Q: What does GGA-PBE give for Ti4P2IBr (P-6m2) (1 + 1 superlattice)?
A: The bulk modulus K is 84 GPa.

Q: What does PET-OMat-S (machine-learned potential) give for HfBiZn (P4/mmm) (periodic 1/1 multilayer) (remark: doubtful: it relaxed to a cell whose proportions differ from the given one's by over 8%)?
A: The bulk modulus K is 41 GPa.

Q: What does SevenNet-0 (machine-learned potential) give for MoWN₂ (P3m1) (periodic 2/2 multilayer)?
A: The bulk modulus K is 358 GPa.

Task: estimate the r²SCAN result for InGaPAs (P-4m2) (2 + 2 superlattice).
Answer: bulk modulus K 70 GPa

Task: estimate the PET-OMat-S (machine-learned potential) result for MnCoPt₃Ni₃ (Pmm2) (periodic 1/1 multilayer).
Answer: bulk modulus K 173 GPa

Task: estimate the PET-MAD-S 1.6 (machine-learned potential) result for Th2N2BrCl (P21/m) (2 + 2 superlattice).
Answer: bulk modulus K 64 GPa

Q: What does MACE-MPA-0 (machine-learned potential) give for Mg₂Zn₂SSe₂Te (P4̄2₁m) (periodic 2/2 multilayer)?
A: The bulk modulus K is 49 GPa.

Q: What does PET-OMat-S (machine-learned potential) give for Cr2RhCo (Fm-3m)?
A: The bulk modulus K is 227 GPa.

Q: What does PET-OMat-S (machine-learned potential) give for CuRuRhNiAl₄ (Pm) (periodic 2/2 multilayer)?
A: The bulk modulus K is 162 GPa.

Task: estimate the GGA-PBE result for AlInGaP₂As (Pmm2) (periodic 1/1 multilayer).
Answer: bulk modulus K 67 GPa

Task: estimate the SevenNet-0 (machine-learned potential) result for Mg₂ZnCuO₄ (P6̄m2) (periodic 1/1 multilayer).
Answer: bulk modulus K 132 GPa

Task: estimate the PET-MAD-S 1.6 (machine-learned potential) result for LaYCF (R3m) (periodic 1/1 multilayer).
Answer: bulk modulus K 74 GPa

Task: estimate the r²SCAN result for rocksalt ScN (Fm3̄m).
Answer: bulk modulus K 213 GPa
Experiment gives it a bulk modulus of 221 GPa (powder, synchrotron XRD in a diamond anvil cell to 53.9 GPa).

Task: estimate the MACE-MPA-0 (machine-learned potential) result for Al₂AsBi (P4̄m2).
Answer: bulk modulus K 51 GPa

Task: estimate the MACE-MPA-0 (machine-learned potential) result for FePtPdNi (Pmmm).
Answer: bulk modulus K 193 GPa

Q: What does LDA give for Al2AsP (R3m) (1 + 1 superlattice)?
A: The bulk modulus K is 80 GPa.